Simulation summary

β-Si3N4 [P63/m], started as P63
functional: HSE06@PBE
computed minimum direct band gap: 5.961 eV
observed: Si3N4 (cubic spinel, Fd-3m): band gap = 4.8 eV (powder, soft X-ray absorption and emission spectroscopy)